isolated neutral Tc–I diatomic system, for the lowest-energy unrestricted determinant found | scalar-relativistic r²SCAN | net number of unpaired spins at a separation of 1.4 Å: 0.00 | net number of unpaired spins at a separation of 1.5 Å: 2 | net number of unpaired spins at a separation of 1.6 Å: 2 | net number of unpaired spins at a separation of 1.8 Å: 4 | net number of unpaired spins at a separation of 2 Å: 4 | net number of unpaired spins at a separation of 2.2 Å: 4
the reaction HF* → F* + H* on Si-terminated tetragonal MoSi2(112) precovered with 14.5 F per nm², 1.24 nm² cell | harmonic transition-state theory on r²SCAN+rVV10//rev-vdW-DF2 (remark: the same calculation in rev-vdW-DF2 missed its lab check on clean surfaces' barriers; the surface itself rearranges; the layer has a lower arrangement that the search missed; the layer rearranges into a higher form than its reference, and a lower one may exist; may include a further rebuilding of the surface) | lg(k_rev/s⁻¹) at 300 °C, site-normalised, unit coverages: -6.4
amorphous Ga2O3, O atom (bonded to 3 Ga; 3.32 Å from the defect) at an O vacancy holding one H (charge -1; as H on metal; the missing O was bonded to 3 Ga; nearest metals Ga at 1.5 Å, Ga at 1.7 Å, Ga at 2.2 Å, Ga at 2.9 Å and Ga at 3.4 Å) | LAK on r²SCAN geometries (remark: such values missed their lab check; a learned potential made the glass; metals trap two of the electrons, and in HSE06 such forms are almost never as stable as charge +1; includes a lasting rearrangement of the glass) | C_Q(¹⁷O): 5.40 MHz
O_i defect in amorphous In-Ga-Zn oxide, cation ratio In:Ga:Zn = 3:2:1, charge 0, as a peroxide ion, with O bonded to Ga at 1.86 Å, In at 2.18 Å, and O bonded to Ga at 2.16 Å, In at 2.17 Å | r²SCAN (remark: a learned potential made the glass) | O–O bond length: 1.467 angstrom | harmonic wavenumber of the highest localised defect vibration (host immobilised): 904 1/cm | mean q_Bader of that O: -0.70 e
heavily doped Ge (Fd-3m) with As substituting for 0.781% of the host atoms (3.4×10²⁰ cm⁻³), periodically repeated neutral dopants, lattice constants fixed at the undoped r2SCAN values, no SOC, L-point conduction band edge | TASK on r²SCAN geometries (remark: not checked against measurements) | VBM shift upon doping, with host-core alignment: -0.032 eV | spectral weight retained by the valence band edge: 99 % | atom-projected weight of As at the valence band edge E_V: 0.6 % | host-core-aligned shift of the conduction band minimum (CBM) with doping: -0.059 eV | Bloch character retained by the conduction band edge: 95 % | As share of the CB edge: 1.3 %
gaseous SiH3Et, name: ethylsilane | ωB97X-D3(BJ) | charge on the Si atom from Hirshfeld population analysis (HPA): 0.30 e | Hirshfeld partial charge of each terminal H ligand at the Si center: -0.08 e | Hirshfeld charge of the ethyl ligand: -0.07 e
fluorine at the coincidence-lattice interface between the (110) face of Mo and the (0001) face of Ru, solute coverage 1 atom per 1.05 nm², 15:16 coincidence cell, 24.7° rotation, Ru strained 3% and 0.9% | GGA-PBEsol (remark: the same calculation in r2SCAN missed its lab check; an idealized interface, with no sites tried inside the Ru) | Rice-Wang strengthening energy per solute atom (positive = strengthening, negative = embrittling), solute remaining on the Mo surface: -3.90 eV
individual Re atom on free-standing graphene with a pore-6 defect (six atoms of one ring removed) and 6 O substitutionals on the rim sites, at the global energy minimum | r²SCAN+rVV10 (remark: a lower state that displaces an atom of the sheet isn't counted) | d_⊥ from the sheet mid-plane: 0.06 angstrom | Bader charge on the Re atom: 1.57 e | Re magnetic moment (Hirshfeld): 2.31 μB | total magnetisation: 3 μB | shortest Re–O interatomic distance: 1.92 angstrom | shortest Re–C interatomic distance: 1.96 angstrom
H loss from SiHClBr⁺ to give SiClBr⁺ in the gas phase | ωB97M-V//ωB97X-D3(BJ) (remark: not checked against measurements) | energy of dissociation at 0 K: 3.69 eV
the gas-phase dissociative ionization e⁻ + SbH2(tBu) → SbH(tBu) + H⁺ + 2 e⁻ | B2GP-PLYP-D3(BJ)//ωB97X-D3(BJ) (remark: not checked against measurements) | thermodynamic threshold energy at 0 K: 16.30 eV
spinel CuRh2S4, r²SCAN geometry | LAK | mean Fermi velocity v_F: 1.79 ×10⁵ m/s
orthorhombic BaPtAs2 (No. 63), c < a < b setting | r²SCAN | unit-cell parameter a: 4.705 angstrom | lattice constant b: 17.201 angstrom | c-axis lattice parameter: 4.646 angstrom [measured: a = 4.66, b = 17.119, c = 4.608 Å (X-ray diffraction, on the paper's own axes)]
isolated slab with 8 metal-atom layers built from bulk ferroelectric Pca21 Hf0.5Zr0.5O2 in the (011) orientation, polar axis c, Hf and Zr in alternate planes, with 1 × (O replaced by N on the positive face and O replaced by F on the negative face) per 37 Å² cell | r²SCAN+rVV10 (remark: not checked against measurements) | cation-plane spacing d(7–8), numbered inwards from the face at the positive end of the polarisation: 1.607 angstrom
isolated neutral He–Os diatomic system, pair energy minus the sum of the isolated-atom energies, lowest state found | scalar-relativistic PBE0 (remark: not checked against measurements; lacks spin-orbit coupling, which matters here) | interaction potential at an internuclear distance of 0.6 Å: 141.2 eV | interaction potential at an internuclear distance of 0.7 Å: 81.86 eV | interaction potential at an internuclear distance of 0.8 Å: 48.71 eV | interaction potential at an internuclear distance of 0.9 Å: 29.23 eV | interaction potential at an internuclear distance of 1 Å: 17.49 eV | interaction potential at an internuclear distance of 1.1 Å: 10.42 eV
monoclinic HfO2 (P21/c), Pd on Hf's site, in its lowest form at each charge | DD-r²SCAN (remark: not checked against measurements) | trap level E_t − E_v (0/-): 2.68 eV | pressure coefficient of the (0/-1) transition level relative to the valence band maximum: 33 meV/GPa | d[E_C − ε(0/-1)]/dP: -26 meV/GPa
H3O⁺-mediated Si–O bond hydrolysis in Si(CH3)2(OH)–OSiH3 (low-k SiCOH cluster model) in aqueous solution, with 3 extra explicit water molecules and 1 M etchant, via an associative route | ωB97M-V/SMD//B3LYP-D4 (remark: this method missed its lab check; probably too high, as the hydronium must stay beside the bond) | gas-phase electronic energy component of the Gibbs free energy of activation at 25 °C: -25.0 kJ mol⁻¹ | contribution of implicit solvation to the free energy of activation at 25 °C: 55.2 kJ mol⁻¹ | ZPE contribution to ΔG‡ at 25 °C: 11.6 kJ mol⁻¹ | finite-temperature enthalpy correction to the Gibbs free energy barrier (without ZPVE) at 25 °C: -4.8 kJ mol⁻¹ | entropy term (-TΔS) of the free energy barrier at 25 °C: 63.2 kJ mol⁻¹
cristobalite-like GeSe2 (No. 122), tungsten substituting for germanium | DD-RSH-CAM | W–Se nearest-neighbour bond length for charge +2: 2.31 angstrom | off-centre displacement of the W atom at charge +2: 0.02 angstrom | W–Se nearest-neighbour bond length for charge +1: 2.35 angstrom | off-centre displacement of the W atom at charge +1: 0.01 angstrom | W–Se nearest-neighbour bond length for charge 0: 2.40 angstrom | off-centre displacement of the W atom at charge 0: 0.01 angstrom
monoclinic ZrO2, silicon substituting for zirconium, charge +1, spin 1/2, about C1 symmetry, nucleus: Zr with 7 O at 2.03 to 2.29 Å, 2.12 Å from the atom with the most spin | PBEsol on HSE06 geometries (remark: the isotropic part lacks core polarization) | axial hyperfine parameter b of ⁹¹Zr (defined by A∥ = a + 2b): 0.42 MHz
Mo(110), with half a layer of O in threefold hollows (2×1), Si atom (bonded to 3 H and N; Si-N 1.75 Å) of intact adsorbed trisilylamine, coverage 0.89 per nm² | RPBE ΔSCF on r²SCAN+rVV10 geometries (remark: not checked against measurements; at best metastable, as a reacted form is lower) | Si 2p3/2 XPS chemical shift vs. Si bonded to 3 H and N in the free SiH3(NSi2H6) molecule, corrected by adding the work function of the surface without the adsorbate: -0.89 eV
gaseous B(allyl)Me2, name: (allyl)dimethylborane | ωB97M-V//ωB97X-D3(BJ) (remark: not checked against measurements) | vertical ionization energy: 9.19 eV | ionization energy (adiabatic): 8.60 eV
low-density amorphous InGaZnO4 (5.53 g/cm³), In atom (bonded to 6 O; 2.90 Å from the defect) at interstitial H (charge +1; as a hydroxyl; nearest metals Ga at 2.3 Å, In at 2.8 Å, In at 2.9 Å, In at 3.2 Å and In at 3.3 Å) | LAK on r²SCAN geometries (remark: such values missed their lab check, which had only other elements; a learned potential made the glass) | QCC C_Q for In-115: -95 MHz
amorphous 2:2:1 indium-gallium-zinc oxide, O atom (bonded to 1 In and 2 Ga; 3.57 Å from the defect) at interstitial H (charge +1; as a hydroxyl; nearest metals Zn at 2.4 Å, Zn at 2.6 Å, In at 2.7 Å, In at 2.7 Å and In at 2.8 Å) | r²SCAN (remark: such values missed their lab check; a learned potential made the glass) | C_Q(¹⁷O): 5.43 MHz | η (EFG): 0.29
Ir thermal ALD on Ir(111) with Ir(acac)(CO)2 as the precursor and H2 as the co-reactant, doses: 10 Pa for 2 s then 100 Pa for 10 s, with 5 s purges, acac: acetylacetonate | a mean-field microkinetic model on r²SCAN+rVV10//rev-vdW-DF2 (worse than guessing on published processes) (remark: this model missed its lab check; the model has no sink for the precursor's carbon, so any that stays limits growth) | T_low of the atomic layer deposition window, scanned from 50 to 400 °C: 175 °C
amorphous 3:1:2 indium-gallium-zinc oxide, O atom (neighbours Zn at 1.97 Å (which has 5 O), In at 2.10 Å (5 O), In at 2.18 Å (5 O), In at 2.27 Å (5 O); 2.55 Å from the defect) at an O vacancy holding one H (charge +1; as H on metal; the missing O was bonded to 4 In; nearest metals In at 2.1 Å, In at 2.3 Å, In at 2.3 Å, In at 2.5 Å and Ga at 3.5 Å) | LAK ΔSCF on r²SCAN geometries (remark: not checked against measurements; a learned potential made the glass; without the cell's charged background, about 0.2 eV higher per unit of positive charge) | O 1s core-level binding energy shift relative to the O average in the defect-free film: 0.14 eV